| Crystal | Space group | measured | Method | Remark | Highest Γ-point phonon frequency [cm^-1] |
|---|---|---|---|---|---|
| ordered GaTe₀.₅Se₀.₅ | P3̄m1 | - | PBE+D3(BJ) | without LO-TO splitting | 289 |
| BiSbTe3 | P2/m | BiSbTe3 (alloy, R-3m): highest zone-centre phonon = 155.5 cm⁻¹ (Raman) | PET-MAD-S 1.6+D3(BJ) (machine-learned potential) | without LO-TO splitting | 168 |
| NbRu₃Al₂ | P3̄m1 | - | GGA-PBE | without LO-TO splitting | 318 |
| ordered Hf₀.₂Zr₀.₈N | I4/m | - | PET-OMat-S (machine-learned potential) | without LO-TO splitting | 480 |
| W₂MoN₃ | P6̄m2 | - | GGA-PBEsol | without LO-TO splitting | 501 |
| In₄GaPAs₄ | Imm2 | - | SevenNet-0 (machine-learned potential) | without LO-TO splitting | 294 |
| VWN₂ | Imm2 | - | SevenNet-0 (machine-learned potential) | without LO-TO splitting | 499 |
| TaW₆ | Fmmm | - | GGA-PBEsol | without LO-TO splitting | 218 |
| KLaTi₂O₆ | I4̄2m | - | SevenNet-l3i5 (machine-learned potential) | without LO-TO splitting | 773 |
| ordered Sc₀.₅In₀.₅N | C2/m | - | PET-OMat-S (machine-learned potential) | without LO-TO splitting | 559 |
| RbKRe₄As₄ | C2/m | - | PET-OMat-S (machine-learned potential) | doubtful: it relaxed to a cell whose proportions differ from the given one's by over 8%; without LO-TO splitting | 293 |
| TiNbAl₆ | C2/m | - | PET-OMAD-S (machine-learned potential) | without LO-TO splitting | 336 |
| RbFe₂Bi₂ | I4/mmm | - | MACE-MPA-0 (machine-learned potential) | without LO-TO splitting | 180 |
| TiWO₅ | Pmn2₁ | - | PET-MAD-S 1.6 (machine-learned potential) | without LO-TO splitting | 994 |
| MgSn₃O₄ | I4mm | - | rev-vdW-DF2 | without LO-TO splitting | 562 |
| ordered Sn₀.₅Ge₀.₂₅Si₀.₂₅ | P3m1 | - | PET-OMAD-S (machine-learned potential) | without LO-TO splitting | 319 |